## antifluorite Mg2Sn in Fm-3m
GGA-PBEsol results
remark: doubtful: it includes the strain energy of another functional's geometry
formation energy per atom: -0.22 eV/atom
lab value: formation enthalpy -75 kJ/mol (experimental value quoted from earlier work)

## Ba2CdAs2(1 0 0) slab in Cmc21, orthorhombic, film thickness 9.1 Å
PBE+D3 results
theoretical energy band gap: 0.55 eV